First-principles data

PBEsol run on InGaN2 [P3m1], -3% uniaxial strain along [0001] finished: minimum optical phonon frequency ω_min at the Γ point (imaginary modes negative) = 106.2 cm⁻¹
rSCAN run on monoclinic Nb₃SeS₈ [C2/m] (remark: doubtful: it includes the strain energy of another functional's geometry) finished: alloy formation enthalpy from the C2 parent compounds SeS₂ and NbS₂ = 117.4 meV per atom
r²SCAN run on hexagonal SnPt, biaxial ε∥ = +0.75%, (0001) plane (remark: without LO-TO splitting) finished: top zone-centre optical mode = 189 cm⁻¹
LDA run on tetragonal Zn₃S₂Te [I4̄m2] finished: ΔHf = -0.69 eV atom⁻¹
EAM (force field) run on tetragonal Ti-Ag-Au compound TiAg₂Au [I4/mmm] (remark: without LO-TO splitting) finished: top zone-centre optical mode = 219 cm⁻¹
vdW-DF-cx run on Al3GaN2As2 [Amm2] finished: average volume per atom = 16.3 Å³/atom
HSE06 run on tetragonal V-In compound V₂In [I4/mmm], biaxial ε∥ = -3%, (001) plane (remark: without LO-TO splitting) finished: top zone-centre optical mode = 339 cm⁻¹
PBEsol on HSE06 bands+SOC run on Sc2InGaN4 [P2/m] (remark: doubtful) finished: orientation-averaged electron mobility at 300 K = 133.3 cm²/(V s), 300 K electron mobility averaged within the strain plane = 145.2 cm²/(V s), 300 K electron mobility, perpendicular to the plane of strain = 109.3 cm²/(V s), μh (300 K, directional average) = 80.69 cm²/(V s), mean in-plane hole mobility at 300 K (plane of strain) = 76.15 cm²/(V s), hole mobility μ⊥ at 300 K (perpendicular to the strain plane) = 89.78 cm²/(V s)
r²SCAN run on cubic Ta-W-Mo compound Ta₂WMo [Fm3̄m] finished: electronic density of states near the Fermi level (within about 0.2 eV) = 0.718 states/eV per atom, Fermi-surface average of vF = 6.757 10⁵ m/s
r²SCAN run on rhombohedral Mg-Ni-Au compound Mg₂NiAu₃ [R3̄m] finished: ΔHf = -0.26 eV atom⁻¹
PBEsol run on cubic rhodium bismuth selenide RhBiSe [P2₁3], in the unit cell of RhSbSe (remark: without LO-TO splitting) finished: top zone-centre optical mode = 253 cm⁻¹
HSE06 run on MoZr2N [Immm] finished: ΔHf = -0.68 eV atom⁻¹
r²SCAN run on Ba2Mg3O5 [Immm] finished: average volume per atom = 14.3 Å³/atom
GFN1-xTB (tight binding) run on trigonal TiSi₃C₄ [P3m1] finished: average volume per atom = 11.3 Å³/atom
HSE06 run on tetragonal Ba-Zn-Ga compound Ba₂ZnGa [P4/mmm] finished: minimum optical phonon frequency ω_min at the Γ point (imaginary modes negative) = 12.45 cm⁻¹
HSE06 run on wurtzite ZnTe, ε = +1.5% along [112̄0], all other strain components zero finished: theoretical direct band gap = 2.162 eV; vs lab value: ZnTe (P63mc): band gap = 2.3 eV (nanostructure, micro-photoluminescence of single nanowires at room temperature)
PBEsol run on tetragonal Ti-Re-Ni compound Ti₃ReNi₂ [P4/mmm] finished: elastic tensor component C33 = 235.0 GPa, elastic tensor component C44 = 66.25 GPa, Poisson's ratio νH in the Hill approximation = 0.351, vL (polycrystal) = 5.518 km s⁻¹, S-wave velocity of the polycrystalline material = 2.644 km s⁻¹, elastic Debye temperature θD = 370.0 K
PET-OMat-S (machine-learned potential) run on trigonal Al₄PAsSb₂ [P3m1] finished: Hill-averaged shear modulus GH = 31.39 GPa, VRH Young's modulus = 79.84 GPa, elastic tensor component C11 = 101.2 GPa, elastic tensor component C12 = 38.81 GPa, elastic tensor component C13 = 31.37 GPa, elastic tensor component C33 = 119.7 GPa
RS-DDH run on monoclinic GaAl₃Se₂S₂ [Pm] finished: theoretical band gap = 2.37 eV
LAK run on tetragonal ZrOSe [P4/nmm], in the unit cell of ZrOS finished: theoretical band gap = 0.93 eV
vdW-DF-cx run on trigonal Sn₃TiSSe₇ [P3m1] finished: ΔHf = -0.59 eV atom⁻¹
PBEsol run on tetragonal Co₂ScBSi [I4mm] finished: minimum optical phonon frequency ω_min at the Γ point (imaginary modes negative) = 215.4 cm⁻¹, phonon contribution to the basal-plane electrical resistivity at 300 K = 13.60 μΩ·cm, c-axis electron-phonon resistivity at 300 K = 6.384 μΩ·cm, e-ph coupling constant = 0.213, mean free path of electrons at 300 K = 11.47 nm
MACE-MPA-0 (machine-learned potential) run on SrCuAgSnSSe3 [P1] finished: Hill-averaged shear modulus GH = 12.59 GPa, VRH Young's modulus = 33.05 GPa, Poisson's ratio νH in the Hill approximation = 0.312, vL (polycrystal) = 2.956 km s⁻¹, S-wave velocity of the polycrystalline material = 1.545 km s⁻¹, elastic Debye temperature θD = 175.0 K
PBEsol run on tetragonal Ca₄RbKCs₂Sb₄ [I4mm], -1% uniaxial strain parallel to [100] finished: theoretical direct band gap = 1.528 eV
PBEsol run on tetragonal Ru-Li-Zn compound RuLiZn₂ [P4/mmm] finished: average volume per atom = 13.0 Å³/atom
PBEsol run on Sr3CdS4 [Pm-3m] (remark: without LO-TO splitting) finished: top zone-centre optical mode = 243 cm⁻¹
PBEsol run on rhombohedral indium gallium yttrium nitride InGaY₂N₄ [R3m], ε = +3.6% along [112̄0], all other strain components zero (remark: doubtful) finished: mean high-frequency relative permittivity = 8.030, direction-averaged n(0) = 2.834
PBEsol run on cubic spinel Zn₂GeO₄ finished: low-frequency dielectric constant = 12.8; vs lab value: Zn2GeO4 (R-3): static permittivity = 7.02 (polycrystal, infrared dispersion analysis)
HSE06 run on rhombohedral Ga₅PN₂Sb₂ [R3m] (remark: doubtful: it includes the strain energy of another functional's geometry) finished: ΔHf = 0.08 eV atom⁻¹
HSE06 run on tetragonal Rh₂Ti₂SbAs [P4̄m2] finished: average volume per atom = 17.6 Å³/atom
r²SCAN+SOC run on tetragonal Zr-Ag-Cu compound Zr₂AgCu [P4/mmm] finished: average volume per atom = 18.3 Å³/atom
PET-OMat-S (machine-learned potential) run on WCuPtNi [I-4m2] finished: Hill-averaged shear modulus GH = 45.43 GPa, VRH Young's modulus = 128.1 GPa, elastic tensor component C11 = 253.1 GPa, elastic tensor component C12 = 238.2 GPa, elastic tensor component C13 = 206.3 GPa, elastic tensor component C33 = 323.6 GPa